Calculated properties

Within r2SCAN, tetragonal Ba<sub>2</sub>CoZnN [P4/mmm, No. 123] is found to have a lattice constant a of 5.789 Å, a lattice constant c of 3.527 Å, a density of 5.800 g/cm³ and a mean distance to the nearest neighbour of 2.541 Å. triclinic C<sub>12</sub>H<sub>12</sub>N<sub>2</sub>Te<sub>2</sub> [P-1, No. 2] (uniaxially strained by +3% along [001]) was studied in HSE06+D3(BJ), where its calculated band gap equals 2.12 eV. Within GLLB-SC, tetragonal CaSrTi<sub>2</sub>O<sub>6</sub> [I-42m, No. 121] (pressurized to 4 GPa) is found to have a calculated band gap of 4.32 eV. Within r2SCAN, BaLaPt4 [F-43m] is found to have a bulk modulus of 136 GPa. SiGe [P-6m2] was studied in GFN1-xTB (tight binding) (remark: without LO-TO splitting), where its highest zone-center phonon frequency equals 371 cm-1. In experiments on Si0.5Ge0.5 (diamond-type random alloy, Fd-3m), the highest zone-centre phonon is 490 cm⁻¹ (film, 300 K, Raman scattering). Within r2SCAN, L21 UNi<sub>2</sub>In ((001) plane strained biaxially by +1.2%) is found to have a volume of 16.8 Å³/atom. Within TASK, AuInS2 [P42/m] is found to have a calculated smallest direct gap of 3.912 eV. Within r2SCAN, KRuBi2O6 [R3] (remark: doubtful) is found to have a reflectance at 589 nm of 27.37 %, a refractive index at 589 nm of 2.429, an extinction coefficient at 589 nm of 1.273, a refractive index at 193 nm of 1.888 and an extinction coefficient at 193 nm of 1.695. Within HSE06, triclinic La<sub>2</sub>AgAuO<sub>4</sub> [P-1, No. 2] is found to have a mean electron effective mass of 0.59 m_e. monoclinic IrCu<sub>4</sub>Al<sub>5</sub> [C2/m, No. 12] was studied in LDA (remark: doubtful: it includes the strain energy of another functional's geometry), where its formation energy equals -0.36 eV/atom. triclinic Pd<sub>3</sub>P<sub>2</sub>O<sub>8</sub> [P-1, No. 2] was studied in HSE06, where its bulk modulus equals 58 GPa. Within r2SCAN, monoclinic BaAs<sub>3</sub> [C2/m, No. 12] (under uniaxial strain of +2% in the [001] direction, other dimensions fixed) is found to have a calculated band gap of 0.00 eV. AsP3 [R3m] (-2.25% biaxial strain in the (0001) plane, other dimensions held) was studied in rev-vdW-DF2 (remark: doubtful), where its energy relative to the unstrained cell equals 11.53 meV/atom. Within vdW-DF3-opt2, C8H5FN4 [P-1] (at 3 GPa) is found to have a volume of 8.6 Å³/atom. Within HSE06+D3(BJ), monoclinic C<sub>6</sub>Cl<sub>2</sub>N<sub>2</sub>S<sub>4</sub> [P2<sub>1</sub>/c, No. 14] (pressurized to 6 GPa) is found to have a calculated band gap of 0.78 eV. Within LDA, Rb2CuNiCl6 [P-3m1] is found to have a net magnetic moment of 0.20 μB/atom. Within MS2, B2 VRu [Pm-3m, No. 221] (CsCl-type input structure) (remark: doubtful: it includes the strain energy of another functional's geometry) is found to have a formation energy of -0.26 eV/atom. Within evGW0@r²SCAN, Na3TaF8 [C2/c] (+1% biaxial strain in the (100) plane) is found to have a calculated smallest direct gap of 10.08 eV. orthorhombic Ag<sub>3</sub>Cu [Pmmn, No. 59] was studied in EAM (force field), where its volume equals 16.1 Å³/atom. monoclinic Ti<sub>5</sub>Ge<sub>2</sub>Si<sub>3</sub> [P2/m, No. 10] (pressurized to 3 GPa) was studied in PBEsol, where its volume equals 14.3 Å³/atom. Within PET-OMat-S (machine-learned potential), a 2D sheet of WSnSeS<sub>3</sub> is found to have a formation energy of -0.26 eV/atom. Ba2NiN2 [I4/mmm] was studied in mTASK, where its net magnetic moment equals 0.40 μB/atom. orthorhombic Ta<sub>5</sub>VCo<sub>10</sub> [Immm, No. 71] ((001) plane strained biaxially by +1.5%) was studied in PET-OMat-S (machine-learned potential), where its energy relative to the unstrained cell equals 5.507 meV/atom and its mean in-plane stress, positive in tension equals 4.428 GPa. Within PET-MAD-S 1.6 (machine-learned potential), ZrTaSiSn [P3m1] is found to have a bulk modulus of 121 GPa.